Calculations on CaSn (space group Cmcm) (+1% uniaxial strain along [001]) with DFT (PBE) yield a longest distance from Ca to its first shell of neighbours of 3.807 Å and a mean transverse strain of -0.247 %.

Calculations on trigonal TiSiC<sub>2</sub> (space group P3m1, no. 156) (-1% isotropic strain within the (0001) plane) with r2SCAN meta-GGA yield a volume of 11.5 Å³ per atom.

With DFT (PBE), we obtain for tetragonal SnHgSeTe (space group P4/mmm, no. 123) a volume of 29.0 Å³ per atom.

With GW (G0W0@PBE), we obtain for zinc-blende GaAs (+1.5% [110]/[001] shear strain) a theoretical smallest direct gap of 0.926 eV. Experimentally, unstrained GaAs (sphalerite, F-43m) has a band gap of 1.42 eV (298 K).

With DFT-LDA, we obtain for α-Ta a density of states within about 0.2 eV of the Fermi level of 1.265 states/eV per atom and a mean Fermi velocity of 6.405 10⁵ m/s.

Calculations on trigonal Sn<sub>2</sub>S<sub>3</sub>Se (space group P3m1, no. 156) with PBE+D3(BJ) yield an energy of formation of -0.48 eV per atom.

Calculations on GeSi2N4 (space group Pm) (at 5 GPa) with HSE06@PBE yield a theoretical smallest direct gap of 5.396 eV.

With DFT (PBE), we obtain for trigonal CdMgSSe (space group P3m1, no. 156) (uniaxially strained by +0.5% along [1-100]) a mean transverse strain of -0.170 %.

Calculations on Al4Te2SeS (space group P3m1) with DFT-LDA yield a theoretical band gap of 0.78 eV.

Calculations on monoclinic Hf<sub>2</sub>Ti<sub>3</sub>NbN<sub>6</sub> (space group C2/m, no. 12) with DFT (PBEsol) yield a density of states within about 0.4 eV of the Fermi level of 0.404 states/eV per atom.

Calculations on tetragonal CaSrSn<sub>2</sub>O<sub>6</sub> (space group P4/mmm, no. 123) (12 GPa) with DFT (PBEsol) yield a change in volume of -6.273 %.

With LDA+SOC, we obtain for tetragonal YNi<sub>2</sub>Si<sub>2</sub> (space group I4/mmm, no. 139) a density of states within about 0.2 eV of the Fermi level of 0.611 states/eV per atom.

Calculations on trigonal Mo<sub>2</sub>S<sub>3</sub>Se (space group P3m1, no. 156) with DFT (PBE) (remark: doubtful: it includes the strain energy of another functional's geometry) yield an energy of formation of -0.81 eV per atom.

With LDA (VWN), we obtain for trigonal Mn<sub>2</sub>PBr (space group P3m1, no. 156) a density of states at the Fermi level of 0.537 states/eV per atom, a mean Fermi velocity of 1.901 10⁵ m/s, a spin polarisation near the Fermi level of -37.45 % and a largest spin moment on one atom of 3.470 μB.

With r2SCAN meta-GGA, we obtain for rhombohedral RuCo<sub>2</sub>Ni<sub>2</sub>Si<sub>10</sub> (space group R3m, no. 160) ((0001) plane strained biaxially by +3.6%, remaining dimensions unchanged) a density of states within about 0.4 eV of the Fermi level of 0.316 states/eV per atom.

With DFT (PBEsol), we obtain for rhombohedral MgZnSeTe (space group R3m, no. 160) an elastic Debye temperature of 223.2 K.

With r²SCAN+D3(BJ)-ATM, we obtain for SiSn (space group P63/mmc) a density of states within about 0.2 eV of the Fermi level of 0.472 states/eV per atom, a mean Fermi velocity of 10.60 10⁵ m/s, a shear modulus (Hill average) of 28.14 GPa, a Young's modulus (Hill average) of 74.54 GPa, an energy relative to the Pmm2 structure of 307.7 meV/atom and a Poisson's ratio (Hill average) of 0.324.

With DFT (PBE), we obtain for monoclinic SnSiO<sub>4</sub> (space group P2, no. 3) a hole mass (harmonic mean over directions) of 3.007 m_e.

Calculations on Al2CO (space group P-6m2) with PBE0@PBE yield a theoretical band gap of 3.63 eV.

Calculations on CdZnSi2O6 (space group R3) (-1.5% uniaxial strain along [1-100]) with DFT (PBEsol) yield a volume of 9.7 Å³ per atom.

With DFT (PBEsol), we obtain for PtZnGe2 (space group Pnnm) a density of states within about 0.2 eV of the Fermi level of 0.334 states/eV per atom.

With DFT (PBE), we obtain for cubic ZnO (space group F-43m, no. 216) ((111) plane strained biaxially by -1.5%, remaining dimensions unchanged) (remark: without LO-TO splitting) a top optical phonon of 385 cm⁻¹. Measurements on ZnO (P63mc) find a highest zone-centre phonon of 552 cm⁻¹ (the silent B1 mode, at 10 K, by inelastic neutron scattering, on a single crystal).

With MACE-MPA-0 (machine-learned potential), we obtain for A15 Mo<sub>3</sub>Ga (+1.5% isotropic strain within the (001) plane) an energy relative to the unstrained cell of 9.916 meV/atom and a mean in-plane stress, positive in tension of 6.670 GPa.

Calculations on monoclinic AlB<sub>3</sub>N<sub>3</sub>P (space group Cm, no. 8) (+1% isotropic strain within the (001) plane) with GFN1-xTB (tight binding) yield an energy relative to the unstrained cell of 1.941 meV/atom and a mean in-plane stress, positive in tension of 2.971 GPa.